formula; space group; system; observed; functional; calculated band-gap energy [eV]
Mg2 O1 S3; #4; -; -; DD-PBE0; 3.12
Al2 Se4 Sr1; #125; -; -; hybrid DFT (HSE06); 3.68
Al1 Pt1 V1; #216; -; -; hybrid DFT (HSE06); 0.83
Cs2 Nb1 Rb1 Se3 Te1; #8; -; -; DD-r2SCANH; 3.55
Al1 Cu1 Mo1 Ni1; #216; on the lattice of TiNiCuAl; -; MS2; 0.00
S1 Sr2 Te1; #166; -; -; hybrid DFT (HSE06); 2.43
Ca1 K1 Sb1; #194; -; -; PBE0-1/3; 1.98
Si6 Ta1 Ti1 W1; #42; -; -; HSE12s; 0.00
As1 B1 Si2; #122; at 3 GPa; -; r2SCAN0; 1.35
Ca1 In2 Pt1; #63; -; band gap 0 eV (metallic, no gap); r2SCAN+SOC; 0.00
As1 Ga1 In2 Sb2; #156; +0.75% biaxial strain in the (0001) plane; -; hybrid DFT (HSE06); 0.00
Lu2Zn2Al4SiGe; Amm2; -; -; HISS; 0.00